Computed values

With DFT-LDA, we obtain for Zn₅S₃Te₂ (space group I4̄m2, tetragonal) a volume of 21.9 Å³ per atom.
As measured, GaN (P63mc) has a thermal conductivity of 210 W/(m K) (300 K), a thermal conductivity of 2 W/(cm K) (single crystal, 1e+18 carriers per cm³, in the basal plane, 298 K, n-type, laser flash) and a thermal conductivity of 2 W/(cm K) (single crystal, 1e+18 carriers per cm³, along c, 298 K, n-type, laser flash). Calculations on alpha-GaN with PET-OMAD-S+D3(BJ) (machine-learned potential) yield a mean lattice thermal conductivity at 300 K of 224.2 W/(m K), a lattice thermal conductivity across the c axis at 300 K of 223.9 W/(m K), a lattice thermal conductivity along the c axis at 300 K of 224.7 W/(m K) and a mean lattice thermal conductivity at 300 K with a single isotope of each element of 293.2 W/(m K).
With AM05, we obtain for WNbCu₃Al₃ (space group P4mm, tetragonal) a calculated band gap of 0.00 eV.
Calculations on Ag₅Mg (space group R32, rhombohedral) with PET-MAD-S 1.6 (machine-learned potential) (remark: without LO-TO splitting) yield a top optical phonon of 208 cm⁻¹.